Simulation summary

| formula | functional | cell volume per atom [Å^3/atom] | observed |
|---|---|---|---|
| rhombohedral elemental antimony | MACE-MPA-0 (machine-learned potential) | 32.4 | volume 29.99 Å³/atom (78 K, diffraction) |